Calculated properties

According to SevenNet-0 (machine-learned potential), iridium platinum silicide (IrPtSi$_2$) (space group P2$_1$/m) has an average volume per atom of 15.0 Å³/atom.
In experiments on AlN (P63mc), the volume is 10.43 Å³/atom (diffraction). According to GGA-PBE, wurtzite AlN (space group P6$_3$mc) has an average volume per atom of 10.7 Å³/atom.
At the MACE-MPA-0 (machine-learned potential) level, lanthanum lutetium oxide (LaLuO$_3$) (space group P2$_1$/m) shows an average volume per atom of 14.6 Å³/atom.
In experiments on InSb (F-43m), the volume is 33.98 Å³/atom (diffraction). According to PET-OMAD-S (machine-learned potential), InSb-I has an average volume per atom of 34.6 Å³/atom.